DFT results

Calculations on trigonal ordered Zn0.5Hg0.5Se0.5Te0.5 in P3m1, no. 156 with MACE-MPA-0 (machine-learned potential) yield a bulk modulus K of 41 GPa.
Calculations on rutile TiO2 in P42/mnm, no. 136 with DFT-r2SCAN yield an a of 4.597 angstrom, a unit cell dimension c of 2.954 angstrom, a density of 4.250 g/cc and a mean nearest-neighbour distance of 1.948 angstrom. Experimentally, it has a = 4.594, c = 2.958 Å (rutile, 298 K) and a density of 4.3 g/cm³ (rutile, specific gravity).
With DFT-PBE, we obtain for MgCdZn2O4 in Pm (+3% biaxial strain in the (100) plane) an electron effective mass m* of 0.16 m_e.
With DFT-PBEsol, we obtain for YRu3Si2 in P6/mmm an a of 5.482 angstrom, a unit cell dimension c of 3.622 angstrom, a density of 7.895 g/cc, a mean nearest-neighbour distance of 2.532 angstrom, a minimum first-shell distance around Si of 2.405 angstrom and a distance from silicon to the furthest atom in its first coordination sphere of 2.405 angstrom.
Calculations on orthorhombic In2Sc2YN5 in Imm2, no. 44 with DFT (LDA) yield an a of 3.244 angstrom, a lattice parameter b of 4.615 angstrom, a unit cell dimension c of 16.11 angstrom, a density of 6.586 g/cc and a mean nearest-neighbour distance of 2.254 angstrom.
Calculations on cubic NbZrF6 in Fm-3m, no. 225 with DFT-PBE (remark: doubtful) yield a density of states within about 0.4 eV of the Fermi energy of 0.821 states/eV per atom.
Calculations on monoclinic In2AuSb2 in C2/c, no. 15 with AM05 yield a density of states within about 0.2 eV of the Fermi energy of 0.382 states/eV per atom.
Calculations on hexagonal VHfN2 in P-6m2, no. 187 (+1.2% biaxial strain parallel to (0001)) with DFT-PBEsol yield an a of 2.968 angstrom, a unit cell dimension c of 5.261 angstrom, a density of 10.65 g/cc, a mean nearest-neighbour distance of 2.134 angstrom, a minimum first-shell distance around Hf of 2.216 angstrom and a distance from hafnium to the furthest atom in its first coordination sphere of 2.216 angstrom.
Calculations on alpha-quartz SiO2 (+2% biaxial strain parallel to (0001)) with WC yield an energy relative to the unstrained structure of 2.181 meV atom⁻¹ and a mean in-plane stress σ_∥ (positive = tensile) of 1.377 GPa.
Calculations on rhombohedral NbZr2Hf2N5 in R3m, no. 160 (-1.5% biaxial strain parallel to (0001)) with DFT-PBE yield a cell volume per atom of 11.5 Å³/atom.
Calculations on hexagonal AlB7As8 in P-6m2, no. 187 with GFN1-xTB (tight binding) yield a lowest optical phonon frequency at Γ (imaginary shown as negative) of -256.1 1/cm.
Calculations on rhombohedral GaCuO2 in R3m, no. 160 with DFT (LDA) yield a cell volume per atom of 11.6 Å³/atom. In the lab, GaCuO2 (R-3m) shows a volume of 11.32 Å³/atom (diffraction).
With revPBE, we obtain for tetragonal SnScSe2I in I-4m2, no. 119 (+1% strain applied along the [001] axis) a cell volume per atom of 35.5 Å³/atom.
Calculations on rhombohedral ordered AlP0.5As0.5 in R3m, no. 160 with GFN1-xTB (tight binding) yield a cell volume per atom of 21.4 Å³/atom.
Calculations on rhombohedral BiK4PCl12 in R-3m, no. 166 with MACE-MPA-0 (machine-learned potential) (remark: without LO-TO splitting) yield a maximum zone-center phonon frequency (no LO-TO splitting) of 434 1/cm.
With DFT-PBEsol, we obtain for orthorhombic PdPtSi2 in Pmn21, no. 31 (+1.12% [001]/[100] shear strain) a mean nearest-neighbour distance of 2.423 angstrom, a minimum first-shell distance around Pt of 2.432 angstrom and a distance from platinum to the furthest atom in its first coordination sphere of 2.901 angstrom.
Calculations on cubic ThB12 in Fm-3m, no. 225 with vdW-DF-cx yield a cell volume per atom of 8.4 Å³/atom.
Calculations on hexagonal-diamond Ge with GFN1-xTB (tight binding) yield a C44 of 27.32 GPa, a VRH Poisson's ratio of 0.304, an empirically estimated Vickers hardness of 4.762 GPa, an aggregate compressional wave velocity V_P of 4.753 km/s, a polycrystalline transverse sound velocity of 2.523 km/s and a Debye temperature from elastic constants of 289.6 K. Experimentally, Ge (Fd-3m) has a longitudinal speed of sound of 5.41 km/s, a transverse speed of sound of 3.1 km/s (293 K) and a Debye temperature of 374 K (pure). Experimentally, Ge (diamond, Fd-3m) has a Poisson's ratio of 0.27 (300 K) and a Knoop hardness of 780 kgf/mm² (300 K).
Calculations on cubic PdZn3Mn4 in Im-3m, no. 229 with DFT (LDA) yield a cell volume per atom of 12.7 Å³/atom.
With PET-OMAD-S (machine-learned potential), we obtain for rhombohedral SnCd2Pb2Se5 in R3m, no. 160 a ΔE_f of -0.48 eV/atom.
Calculations on HgZnS2 in R3m (at 6 GPa) with PET-MAD-S 1.6+D3(BJ) (machine-learned potential) yield a cell volume per atom of 20.6 Å³/atom.
Calculations on tetragonal Al3Cu2Pt in P4/mmm, no. 123 with DFT (LDA) yield a ΔE_f of -0.46 eV/atom.
Calculations on rock-salt PbSe in Fm-3m, no. 225 with revPBE yield a cell volume per atom of 30.7 Å³/atom. When it is measured, the volume is 28.45 Å³/atom (120 K, diffraction).
With DFT-PBE, we obtain for beta-NaS (-0.5% strain applied along the [0001] axis) an energy relative to the unstrained structure of 0.175 meV atom⁻¹ and a stress along the uniaxial loading direction (positive for tension) of -0.206 GPa.
Calculations on Sn2SSe3 in P-3m1 with PBE+D3(BJ) yield a cell volume per atom of 24.7 Å³/atom.
With MACE-MPA-0 (machine-learned potential), we obtain for NiAg3 in P4/mmm (-0.5% uniaxial strain along [110]) an energy relative to the unstrained structure of 0.075 meV atom⁻¹ and a stress along the uniaxial loading direction (positive for tension) of -0.285 GPa.
With MACE-MPA-0 (machine-learned potential), we obtain for rhombohedral GaScY2O6 in R3, no. 146 (remark: without LO-TO splitting) a maximum zone-center phonon frequency (no LO-TO splitting) of 586 1/cm.
Calculations on tetragonal Li2ClF in P4/mmm, no. 123 (+3% strain applied along the [100] axis) with revTPSS (remark: without LO-TO splitting) yield a maximum zone-center phonon frequency (no LO-TO splitting) of 515 1/cm.
With PBE+D2, we obtain for monoclinic Te in C2/m, no. 12 a cell volume per atom of 31.2 Å³/atom. As measured, Te (P3121) has a volume of 33.99 Å³/atom (diffraction).
With PET-OMat-S (machine-learned potential), we obtain for rhombohedral Zr3Si3N8 in R3, no. 146 a cell volume per atom of 12.0 Å³/atom.
Calculations on hexagonal WV2C3 in P-62c, no. 190 with DFT-r2SCAN yield a density of 9.212 g/cc, a mean nearest-neighbour distance of 2.137 angstrom, an a of 4.958 angstrom, a unit cell dimension c of 5.449 angstrom and an average nearest-neighbor distance at the 6-coordinate C site of 2.142 angstrom.
Calculations on monoclinic VNb2Ta3N6 in Pm, no. 6 with PET-OMat-S (machine-learned potential) (remark: without LO-TO splitting) yield a maximum zone-center phonon frequency (no LO-TO splitting) of 647 1/cm.